Task: estimate the PBEsol result for Sr₂GaNbO₆ in I4/m.
Answer: bulk modulus K 171 GPa

Q: What does r2SCAN give for Ni4Au3In3 in P2/m?
A: The bulk modulus K is 129 GPa.

Q: What does HSE12 give for NbPt₂ in Fd3̄m?
A: The bulk modulus K is 274 GPa.

Q: What does PET-OMat-S (machine-learned potential) give for Na2ScSbTe4 in P2/m?
A: The bulk modulus K is 29 GPa.

Q: What does PBEsol give for cubic antiperovskite Ca₃GeO?
A: The bulk modulus K is 63 GPa.

Q: What does MACE-MPA-0 (machine-learned potential) give for Y₄PSe₂S in P2/m?
A: The bulk modulus K is 76 GPa.

Q: What does PBEsol give for AlCoNi₂C in P4/mmm?
A: The bulk modulus K is 231 GPa.

Q: What does PBEsol give for Hf₂PtNiGe₂ in R3m?
A: The bulk modulus K is 161 GPa.

Q: What does SevenNet-l3i5 (machine-learned potential) give for Cu3SbS4 in Amm2 (Ima2 order)?
A: The bulk modulus K is 58 GPa.

Q: What does PBEsol give for CrN2 in P63/mmc?
A: The bulk modulus K is 353 GPa.
Experimentally, CrN2 (P63/mmc) has a bulk modulus of 286 GPa (in situ high-pressure X-ray diffraction).

Q: What does PET-OMat-S (machine-learned potential) give for TiNi₃ in Pmmn?
A: The bulk modulus K is 190 GPa.

Q: What does SevenNet-l3i5 (machine-learned potential) give for NbIrCo in P63/mmc?
A: The bulk modulus K is 259 GPa.

Q: What does SevenNet-0 (machine-learned potential) give for K₂CuAgHf₂Se₆ in Amm2?
A: The bulk modulus K is 28 GPa.

Task: estimate the r2SCAN result for CsMgP in P4/nmm.
Answer: bulk modulus K 22 GPa

Q: What does SevenNet-0 (machine-learned potential) give for PbSnMgSe₃ in Imm2?
A: The bulk modulus K is 54 GPa.

Q: What does PET-MAD-S 1.6 (machine-learned potential) give for Fr₃CuAg₂P₂ in C2/m?
A: The bulk modulus K is 25 GPa.

Q: What does EAM (force field) give for Pt₂FeNi in Imm2 (remark: doubtful: it relaxed to a cell whose proportions differ from the given one's by over 8%)?
A: The bulk modulus K is 241 GPa.

Q: What does PET-OMat-S (machine-learned potential) give for Fe3Se4 in P63/m?
A: The bulk modulus K is 37 GPa.

Q: What does r2SCAN give for Nb₃Cr₂Mo₄ in P3̄m1 (cell parameters taken from Nb₃W₂Mo₄)?
A: The bulk modulus K is 180 GPa.

Q: What does HSE06 give for ZrAgGa in P6₃/mmc?
A: The bulk modulus K is 114 GPa.

Q: What does MACE-MPA-0 (machine-learned potential) give for In2CoNiBi2 in R3m?
A: The bulk modulus K is 65 GPa.

Q: What does rev-vdW-DF2 give for TeOI₂ in Pmmn?
A: The bulk modulus K is 16 GPa.

Task: estimate the r2SCAN result for CoLi₇ in Fm3̄m (remark: not the ground state; doubtful).
Answer: bulk modulus K 18 GPa

Task: estimate the r2SCAN result for Y₄ZrN₅ in I4/m.
Answer: bulk modulus K 187 GPa